First-principles data

Q: What does PBEsol give for ZnPb2HgS4 (space group P-42m) (remark: doubtful)?
A: The ε$_s$ is 15.5.

Task: estimate the HSE06 result for LiScAlBiO$_6$ (space group R3) (uniaxial strain ε = -3% along [1-100]).
Answer: calculated E$_g$^dir 2.817 eV

Q: What does r²SCAN0 give for BaInSb (space group P3m1)?
A: The calculated band gap is 1.30 eV.

Q: What does HSE06 give for ZnMoPt$_6$ (space group P4/mmm) (at the lattice parameters of MgMoPt$_6$)?
A: The calculated band gap is 0.00 eV.

Task: estimate the HSE06 result for Sc$_3$RuAg$_2$ (space group P4/mmm) (uniaxial strain ε = -1% along [001]).
Answer: lowest optical phonon frequency at Γ (imaginary shown as negative) 78.14 cm⁻¹

As measured, In0.25Ga0.75As (alloy, F-43m) has a band gap of 1.18 eV (film, strained on GaAs, optical measurement).
Task: estimate the WC result for InGa3As4 (space group P-43m) (remark: doubtful: the gap is so narrow that the bands may be crossed or inverted).
Answer: calculated band gap 0.07 eV

Q: What does HSE06 give for In$_4$As$_3$Bi (space group P-43m)?
A: The volume is 30.7 A^3/atom.

Q: What does PBEsol give for Y$_2$Ga$_3$N$_5$ (space group Imm2)?
A: The lowest optical phonon frequency at Γ (imaginary shown as negative) is 110.8 cm⁻¹.

Task: estimate the PBEsol result for ScInGaAl (space group Pmmm).
Answer: Debye temperature from elastic constants 342.1 K

Q: What does LDA give for IrSnSe$_4$ (space group C2/m) ((100) plane strained biaxially by +1.6%)?
A: The electronic density of states near the Fermi level (within about 0.2 eV) is 0.652 states/eV per atom.

Task: estimate the HSE06 result for Ni$_2$TaAl$_3$ (space group Cmmm).
Answer: calculated band gap 0.00 eV

Q: What does r²SCAN+D4 give for Be$_2$Cd$_3$Se$_2$Te$_3$ (space group Imm2) (P = 2 GPa)?
A: The mean clamped-ion dielectric constant is 6.969 and the direction-averaged n(0) is 2.640.

Q: What does HSE06 give for YTi$_2$N$_3$ (space group I4/mmm) (P = 1.5 GPa)?
A: The volume is 11.0 A^3/atom.

In experiments on unstrained GeBi4Te7 (P-3m1), the band gap is 0.21 eV (powder, temperature dependence of resistivity in the intrinsic region).
Q: What does GW (G0W0 from PBEsol) give for GeBi$_4$Te$_7$ (space group P-3m1) (uniaxial strain ε = -0.8% along [11-20])?
A: The calculated band gap is 0.81 eV.

Task: estimate the HSE06 result for Ca$_2$Zn$_2$SiGe (space group P-6m2).
Answer: E$_f$ -0.51 eV/atom

Q: What does r2SCAN give for LiCo$_2$GaSe$_4$ (space group I-42m) (remark: without LO-TO splitting)?
A: The top zone-centre optical mode is 363 cm⁻¹.

Task: estimate the r²SCAN+SOC result for In3AlN2As2 (space group R3m).
Answer: electronic density of states near the Fermi level (within about 0.2 eV) 0.085 states/eV per atom

As measured, unstrained GeO2 (rutile, P42/mnm) has a band gap of 4.68 eV.
Task: estimate the B3LYP result for rutile GeO2 (space group P42/mnm) (+6.75% shear strain between [001] and [110]).
Answer: calculated E$_g$^dir 3.623 eV, strain energy E$_s$ 19.99 meV atom⁻¹ and shear component of the stress tensor 9.959 GPa

Task: estimate the optB88-vdW result for Sn$_4$Pb (space group I4/m).
Answer: volume 31.0 A^3/atom

Experimentally, unstrained SiO2 (phase not stated) has a band gap of 9.1 eV (298 K).
Task: estimate the DD-RSH-CAM result for β-cristobalite SiO$_2$ (space group I-42d) ((100) plane strained biaxially by +3%).
Answer: calculated band gap 10.86 eV

Task: estimate the r2SCAN result for K2HgSe (space group Fm-3m).
Answer: electron effective mass 0.40 m_0

Q: What does r2SCAN give for HfFeIrZn (space group F-43m) (remark: doubtful: the run may have ended in a false, metastable or unconverged electronic or spin state; without LO-TO splitting)?
A: The top zone-centre optical mode is 207 cm⁻¹.

Task: estimate the r2SCAN result for Bi$_2$Sn$_2$O$_7$ (space group C2/m) (P = 12 GPa).
Answer: ε$_s$ 31.6

Q: What does r2SCAN give for L21 TiCu$_2$Al (uniaxial strain ε = -3% along [110])?
A: The electronic density of states near the Fermi level (within about 0.2 eV) is 0.391 states/eV per atom, the mean carrier speed at the Fermi energy is 5.262 10⁵ m/s, the strain energy E$_s$ is 5.776 meV atom⁻¹ and the uniaxial stress σ (positive in tension) is -5.077 GPa.

Q: What does r2SCAN give for Zn$_6$S$_3$Se$_2$Te (space group P31m)?
A: The ρ$_{calc}$ is 4.862 g/cm³, the mean nearest-neighbour distance is 2.383 Å, the cell parameter a is 6.852 Å, the c lattice constant is 6.502 Å and the average nearest-neighbor distance at the 4-coordinate Zn site is 2.431 Å.

Q: What does PBEsol give for SrMgO2 (space group P4/nmm)?
A: The ε$_s$ is 23.0.

Task: estimate the HSE06 result for Na$_2$PdH$_6$ (space group Fm-3m) (uniaxial strain ε = +2% along [001]).
Answer: calculated E$_g$^dir 4.638 eV

Task: estimate the r²SCAN+D4 result for NaBaSF (space group P4/nmm).
Answer: lowest optical phonon frequency at Γ (imaginary shown as negative) 74.04 cm⁻¹, mean clamped-ion dielectric constant 3.454, direction-averaged n(0) 1.859 and n$_e$ − n$_o$ -0.065

In experiments on LuPd2Sn (Fm-3m), the volume is 18.34 Å³/atom (diffraction).
Q: What does r²SCAN+SOC give for full-Heusler LuPd$_2$Sn?
A: The volume is 18.5 A^3/atom.

Task: estimate the PBEsol+SOC result for YPdAgGe2 (space group I-4m2).
Answer: electronic density of states near the Fermi level (within about 0.2 eV) 0.331 states/eV per atom

Task: estimate the LDA result for RaPdO$_3$ (space group P6$_3$mc).
Answer: orientationally averaged effective hole mass (harmonic average) 1.798 m_0

Task: estimate the HSE06 result for CaAg$_2$SiSe$_3$S (space group P1).
Answer: highest Γ-point phonon frequency of the simulation cell 502.9 cm⁻¹